First-principles data

BaTe4O9 in C2/c
functional: r²SCAN with spin–orbit coupling
r²SCAN energy gap with spin-orbit interaction: 3.47 eV

C11H14N2O7S in P2_1
functional: r²SCAN with spin–orbit coupling
r²SCAN energy gap with spin-orbit interaction: 4.00 eV

C12H10ClIN2 in P-1
functional: r²SCAN with spin–orbit coupling
r²SCAN energy gap with spin-orbit interaction: 1.62 eV

Ca2ZnSi2O7 in P-421m
functional: r²SCAN with spin–orbit coupling
r²SCAN energy gap with spin-orbit interaction: 4.72 eV

C4H7GaO8 in Ibam
functional: r²SCAN with spin–orbit coupling
r²SCAN energy gap with spin-orbit interaction: 5.14 eV

Ca5As2OS in Cmc21
functional: r²SCAN with spin–orbit coupling
r²SCAN energy gap with spin-orbit interaction: 1.50 eV

Ca2(PO4)Br in Pbcm
functional: r²SCAN with spin–orbit coupling
r²SCAN energy gap with spin-orbit interaction: 5.22 eV

Ag3SBr in Cmcm
functional: r²SCAN with spin–orbit coupling
r²SCAN energy gap with spin-orbit interaction: 0.69 eV
experimental value: Ag3SBr (cubic anti-perovskite, Pm-3m): band gap = 0.97 eV (film, photothermal deflection spectroscopy)

PbTiO3 in Imma
functional: r²SCAN with spin–orbit coupling
r²SCAN energy gap with spin-orbit interaction: 1.83 eV

C6H16F2N4O2 in P1
functional: r²SCAN with spin–orbit coupling
r²SCAN energy gap with spin-orbit interaction: 5.58 eV

ZrSiO4 in I4_1/amd
functional: r²SCAN with spin–orbit coupling
r²SCAN energy gap with spin-orbit interaction: 5.24 eV
experimental value: band gap = 6.5 eV (body-centred tetragonal, approximate)

La2BeGa2O7 in P-421m
functional: r²SCAN with spin–orbit coupling
r²SCAN energy gap with spin-orbit interaction: 4.44 eV

SrWON2 in P1
functional: r²SCAN with spin–orbit coupling
r²SCAN energy gap with spin-orbit interaction: 0.85 eV

Na3Bi2ScSe6 in C2/m
functional: r²SCAN with spin–orbit coupling
r²SCAN energy gap with spin-orbit interaction: 1.39 eV

Cs2ZrAs2 in Ibam
functional: r²SCAN with spin–orbit coupling
r²SCAN energy gap with spin-orbit interaction: 0.90 eV

K2Cr2O7 in P-1
functional: r²SCAN with spin–orbit coupling
r²SCAN energy gap with spin-orbit interaction: 3.04 eV